Crystal, Space group, Case, expt., Theory, Remark, Result
orthorhombic SnHf2Si (001), Pmma, -, -, DFT (r2SCAN), -, work function 4.43 eV
V2W3O14, P1, -, -, r2SCAN+D4, -, energy of formation -2.36 eV/atom
monoclinic Mo2PtO8, P2/c, -, -, hybrid DFT (HSE06), -, energy of formation -1.40 eV/atom
orthorhombic Rh2SrO4, Pnma, -, -, DFT (r2SCAN), -, volume 11.5 Å³/atom
orthorhombic MgLa2Si2, Immm, -, -, DFT (r2SCAN), -, mean energy of a set of vacancies 1.85 eV
Be2Si2C3, P42/nmc, -, -, DFT (r2SCAN), -, shear modulus 201 GPa; Young's modulus 457 GPa
Cs2NaGdHF5, P3m1, -, -, DFT (r2SCAN), -, shear modulus 19 GPa; Young's modulus 47 GPa
tetragonal PbPt24Ni6Er, P4/mmm, -, -, DFT (r2SCAN), 4f moments left out; the magnetic order is undecided, largest atomic moment 1.23 μB; magnetisation 0.27 T; size of the spin polarisation at Fermi level 4 %; lead of parallel spins over the best other order 3 meV per magnetic atom
trigonal Al4Zr2Sc2C7, P-3m1, -, -, DFT (r2SCAN), -, density 4.21 g/cm³; cohesive energy 6.31 eV/atom; states at Fermi level 0.473 per eV per atom
orthorhombic TlCu3TaHf4, Cmcm, -, -, DFT (r2SCAN), -, volume 18.6 Å³/atom
fluorite-type magnesium fluoride, -, -, MgF2 (P42/mnm): volume = 10.73 Å³/atom (diffraction), r2SCAN+rVV10, -, volume 9.8 Å³/atom
Na3Mg2SbO6, C2/m, (131) surface, -, DFT (r2SCAN), -, surface energy 0.95 J/m2
monoclinic V4Al2O13, C2/m, -, -, DFT (r2SCAN), -, density 3.63 g/cm³; energy above competing phases 24 meV/atom; cohesive energy 6.00 eV/atom
rhombohedral RhAlO3, R-3, -, -, DFT (r2SCAN), -, net moment 0.00 μB/atom
LiPdIn2, Fm-3m, temperature: 1200, -, "PET-MAD, by classical dynamics at 300 K", -, linear thermal expansion at 300 K in dynamics under a universal potential 23.7 10⁻⁶/K
trigonal Ti13P2S27, P3, non-spin-polarized, -, HSE06+D3, -, energy of formation -1.32 eV/atom
orthorhombic Pb2InCu, Ccce, -, -, DFT (r2SCAN), -, bulk modulus 52 GPa
CaLa2SnO6, R-3, -, -, hybrid DFT (HSE06), -, calculated least direct gap 6.11 eV
rhombohedral YNaTe2 (0001), R-3m, -, -, r2SCAN+rVV10, -, ionization energy 3.20 eV
tetragonal V2SrAs2O8, P4bm, -, -, r2SCAN+U, -, volume 13.6 Å³/atom
Fe14GaSi, P4/mmm, -, -, DFT (r2SCAN), -, net moment 2.31 μB/atom
trigonal ditantalum nitride (Ta2N), P-31m, -, "formation enthalpy = -270.7 kJ/mol (298.15 K, combustion bomb calorimetry)", DFT (r2SCAN), -, energy of formation -1.03 eV/atom
rhombohedral MoSm6O12, R-3, -, -, r2SCAN+rVV10, -, volume 14.4 Å³/atom
hexagonal Ni2Zr5, P63/mmc, -, -, DFT (r2SCAN), -, calculated band gap 0.00 eV